First-principles data

crystal, symmetry, case, theory, calculated smallest direct gap [eV], experiment
CdAsO₂Cl, P2₁/m, in the CdSbO₂Cl lattice, HSE, 3.479, -
CaAg2Se2, P-3m1, -, HSE, 1.533, -
zinc-blende ZnSe, F-43m, -, HSE, 2.426, band gap = 2.58 eV (298 K)
ScBiO4, P2/c, -, HSE, 2.612, -
MoW3O12, Pm, -, rev-vdW-DF2, 1.336, -
TaS₂H, R3m, -, HSE06+D3, 3.035, -
ilmenite CdSnO₃, R-3, under biaxial strain of +2.4% in the (10-10) plane, RS-DDH, 3.168, "unstrained CdSnO3 (ilmenite, R-3): band gap = 3.07 eV"
pyrite-type SiO₂, -, -, HSE, 6.643, "SiO2 (P42/mnm): optical gap = 8.75 eV (single crystal, 290 K, optical absorption threshold)"
Ag₂CdSiS₂Se₂, Fmm2, -, PBEsol+D3(BJ), 0.715, -
WO3, P-421m, "+1.5% biaxial strain in the (001) plane, other dimensions held", B3LYP, 3.213, "unstrained WO3 (P21/c): smallest direct gap = 3.5 eV (direct optical gap, photoelectrochemical)"
Al₈P₄As₃Sb, P3m1, [11-20] axis strained uniaxially by -2.25%, HLE17, 1.053, -
ScAlN2, P4/mmm, +0.8% biaxial strain in the (001) plane, HSE, 1.834, -